Simulation summary

[PBEsol] Ni3IrV4 (space group R-3m): volume = 12.3 Å³/atom
[PBEsol] MoTaZr2Ge2 (space group Pmc21): volume = 17.6 Å³/atom
[HSE06] HfSiO4 (space group Cmmm): volume = 10.0 Å³/atom; vs experiment: HfSiO4 (I41/amd): volume = 10.73 Å³/atom (diffraction)
[PET-OMat-S (machine-learned potential)] In3NAs2 (space group P3m1): volume = 24.8 Å³/atom
[MACE-MPA-0+D3(BJ) (machine-learned potential)] MnNa2SiSe4 (space group P-4), -0.5% biaxial strain in the (100) plane (remark: doubtful: the cells may differ in a second way, such as a distortion that only some of them made, so their differences needn't come from the stated change): volume = 23.2 Å³/atom
[PET-OMat-S+D3(BJ) (machine-learned potential)] beta-molybdenum disilicide: volume = 13.1 Å³/atom; vs experiment: MoSi2 (I4/mmm): volume = 13.42 Å³/atom (diffraction)
[LDA] C14H12F12I2N2 (space group P-1), at 2 GPa: volume = 9.6 Å³/atom; vs experiment: C14H12F12I2N2 (P-1) at ambient pressure: volume = 12.08 Å³/atom (90 K, diffraction)
[PET-OMat-S (machine-learned potential)] Al4AgMgBa2 (space group C2/m): volume = 28.7 Å³/atom
[PBE+U] K2LiNiF6 (space group Fm-3m): volume = 13.1 Å³/atom
[r2SCAN] LiBi (space group P4/mmm): volume = 23.6 Å³/atom
[HSE06] zircon-type scandium vanadate, +3% biaxial strain in the (110) plane: volume = 12.0 Å³/atom; vs experiment: unstrained ScVO4 (I41/amd): volume = 11.72 Å³/atom (diffraction)
[HSE12s] La3RuSn (space group Pm-3m), at 1 GPa: volume = 31.4 Å³/atom
[Stillinger-Weber (force field)] ordered Cd0.375Hg0.625Te (space group R3m): volume = 33.8 Å³/atom
[HSE06] ZnRu5Hf4 (space group P4/mmm), at 5 GPa: volume = 15.8 Å³/atom
[PET-OMat-S (machine-learned potential)] Bi4SiS4 (space group Cc): volume = 30.6 Å³/atom
[PBEsol] CoRu3MoTi3 (space group P4mm), +3% biaxial strain in the (100) plane: volume = 14.4 Å³/atom
[r2SCAN] PbCdTl2S4 (space group P4/nbm): volume = 26.5 Å³/atom
[MACE-MPA-0 (machine-learned potential)] NiTa4 (space group I4/m): volume = 16.7 Å³/atom
[r2SCAN] MnMgTeO6 (space group P312) (remark: not the ground state): volume = 10.7 Å³/atom
[PET-OMat-S (machine-learned potential)] Ga3Co2Zr3 (space group P-62m): volume = 16.9 Å³/atom
[PBEsol] Bi2SnZr6 (space group P-62m): volume = 23.0 Å³/atom
[r2SCAN] BiVF6 (space group R-3) (remark: doubtful: two programs disagree under PBEsol): volume = 14.9 Å³/atom
[r2SCAN] ZrSiS4 (space group I41/amd): volume = 21.2 Å³/atom
[HSE06] Hf3ZrO8 (space group Cc): volume = 9.8 Å³/atom